Computed values

At the MACE-MPA-0 (machine-learned potential) level, Ba8LaYC10 [P4] (remark: doubtful: it relaxed to a cell whose proportions differ from the given one's by over 8%) shows a lowest zone-center optical phonon frequency (negative if imaginary) of -124.7 1/cm.
Experimentally, unstrained MnCo2Ge (Fm-3m) has an ordered moment of 3.25 μB (for Mn, XMCD). According to DFT-r2SCAN, Heusler MnCo₂Ge (biaxially strained by +1.6% in the (001) plane) has a density of electronic states g(E) within roughly 0.2 eV on either side of the Fermi level of 0.336 states/eV per atom, an average Fermi velocity of 5.234 10⁵ m/s, a spin polarization ratio near the Fermi energy of 72.37 %, a largest atomic spin magnetic moment of 3.281 μB, a strain energy of 5.054 meV/atom and a mean in-plane normal stress in the tension-positive convention of 4.454 GPa.
According to r2SCAN+SOC, TaNb₂Mo₁₃ [P4/mmm] (remark: doubtful) has a density of electronic states g(E) within roughly 0.4 eV on either side of the Fermi level of 0.448 states/eV per atom.
According to SevenNet-l3i5 (machine-learned potential), CaRhO [P4₂/mmc] has a lowest zone-center optical phonon frequency (negative if imaginary) of -209.4 1/cm.